Calculated properties

crystal & space group & case & method & remark & result & experiment \\
\hline
ordered Mg$_{0.375}$Cd$_{0.375}$Zn$_{0.25}$O & Pmm2 & - & MACE-MPA-0 (machine-learned potential) & without LO-TO splitting & highest Γ-point phonon frequency 530 cm⁻¹ & - \\
ordered GaTe$_{0.5}$Se$_{0.25}$S$_{0.25}$ & P3m1 & -0.8% uniaxial strain parallel to [11$\bar{2}$0] & PBE+D3(BJ) & - & mean transverse normal strain 0.203 % & - \\
LaNbS4 & Cm & at 2 GPa & PBE+D3(BJ) & - & mean atomic volume 21 Å^3/atom & - \\
monoclinic rubidium tantalate & - & +3.6% uniaxial strain parallel to [010] & DFT (PBEsol) & - & cell length a 9.496 Å; length of lattice vector b 8.822 Å; c 8.041 Å; density ρ 6.226 g/cm³; ⟨d$_{NN}$⟩ 2.094 Å; shortest O–neighbor distance in the first coordination shell 1.823 Å & RbTaO3 (C2/m): a = 9.589, b = 8.505, c = 8.135 Å (X-ray diffraction, on the paper's own axes) \\
intermetallic Fe$_4$Co$_5$Pt & Cmmm & - & DFT (PBEsol) & - & net magnetization 1.9 Bohr magnetons per atom & - \\
Hf$_5$CN$_4$ & R$\bar{3}$m & - & DFT (PBEsol) & - & mean atomic volume 12 Å^3/atom & - \\
ordered GeS$_{1.5}$Se$_{0.5}$ & P3m1 & - & PBE+D3(BJ) & - & density ρ 4.439 g/cm³; ⟨d$_{NN}$⟩ 2.446 Å; cell length a 3.454 Å; c 23.20 Å; average distance from the Ge site to its 6 nearest neighbors 2.456 Å & - \\
InGa3Al2N6 & Cm & - & PET-OMat-S (machine-learned potential) & without LO-TO splitting & highest Γ-point phonon frequency 721 cm⁻¹ & - \\
lanthanum bismuth lutetium oxide (LaBiLu$_2$O$_6$) & P$\bar{3}$m1 & - & DFT (PBE) & - & lowest Γ-point phonon frequency excluding acoustic modes (imaginary reported as negative) -51.07 cm⁻¹ & - \\
WSe2 & - & sheet & r2SCAN meta-GGA & - & theoretical band gap 1.6 eV & - \\
AgNiAsCl & R3m & - & MACE-MPA-0 (machine-learned potential) & - & mean atomic volume 19 Å^3/atom & - \\
cubic perovskite RbMnF3 & Pm-3m & on the lattice of RbVF3 & DFT (PBE) & - & net magnetization 0.0 Bohr magnetons per atom & - \\
ordered Ga$_{0.5}$Al$_{0.5}$P$_{0.5}$As$_{0.5}$ & Pmm2 & - & DFT (PBEsol) & without LO-TO splitting & highest Γ-point phonon frequency 422 cm⁻¹ & - \\
scandium titanium oxide (ScTiO$_3$) & R$\bar{3}$c & - & DFT (PBE) & - & density of states within about 0.2 eV of the Fermi energy 0.419 states/eV per atom; spin polarization ratio near the Fermi energy 81.94 %; maximum spin magnetic moment on a single atom 0.757 μB & - \\
scandium cadmium tin carbide (Sc$_4$CdSnC$_2$) & P$\bar{6}$m2 & - & DFT (PBE) & - & ΔE$_f$ -0.6 eV/atom & - \\
ordered NiP$_{0.5}$As$_{0.5}$ & P$\bar{6}$m2 & - & DFT-LDA & without LO-TO splitting & highest Γ-point phonon frequency 326 cm⁻¹ & - \\
ordered Hg$_{0.5}$Zn$_{0.5}$Te & P$\bar{4}$m2 & uniaxial [110] strain of -2.25%, laterally clamped & PBE+D4 & - & lowest Γ-point phonon frequency excluding acoustic modes (imaginary reported as negative) -98.09 cm⁻¹ & - \\
indium gallium aluminum antimonide (In$_3$GaAl$_2$Sb$_6$) & P3m1 & -1.5% (11$\bar{2}$0) biaxial strain, out-of-plane dimension fixed & DFT (PBEsol) & - & ⟨d$_{NN}$⟩ 2.675 Å; shortest Al–neighbor distance in the first coordination shell 2.626 Å; maximum distance from Al to its first-shell neighbors 2.686 Å & - \\
copper diphosphide & P2$_1$/c & (010) in-plane biaxial strain of +0.5% & DFT-LDA & - & theoretical band gap 0.8 eV & unstrained CuP2 (P21/c): band gap = 1.51 eV (optical absorption edge at room temperature) \\
1T-TiSe2 & P-3m1 & +0.8% biaxial strain in the (0001) plane & rev-vdW-DF2 & - & ε$_⊥$ (normal to the (0001) plane) -0.447 % & - \\
Ti3MoSi3Ge & Pm & -3% uniaxial strain along [100] & r2SCAN meta-GGA & - & cell length a 4.327 Å; length of lattice vector b 3.552 Å; c 7.570 Å; density ρ 5.659 g/cm³; ⟨d$_{NN}$⟩ 2.580 Å; shortest Ge–neighbor distance in the first coordination shell 2.631 Å & - \\
yttrium chromite & Pnma & - & DFT (PBE) & not the ground state & cell length a 5.582 Å; length of lattice vector b 7.591 Å; c 5.268 Å; density ρ 5.621 g/cm³; ⟨d$_{NN}$⟩ 2.048 Å; shortest Y–neighbor distance in the first coordination shell 2.237 Å & a = 5.52, b = 7.53, c = 5.239 Å (orthorhombic perovskite, 300 K, Pnma setting, neutron powder diffraction, on the paper's own axes), density = 5.746 g/cm³ (perovskite, from unit-cell volume) \\
NaLiTa2O6 & Pmm2 & - & DFT (PBEsol) & - & density ρ 6.566 g/cm³; ⟨d$_{NN}$⟩ 2.006 Å; cell length a 3.938 Å; length of lattice vector b 7.893 Å; c 3.969 Å; average distance from the Na site to its 12 nearest neighbors 2.794 Å & - \\
monoclinic cobalt monogermanide & C2/m & (001) in-plane biaxial strain of -0.8% & PET-OMat-S (machine-learned potential) & - & total energy per atom referenced to zero strain 1.457 meV per atom; average of the two in-plane principal stresses (tension taken as positive) -2.253 GPa & - \\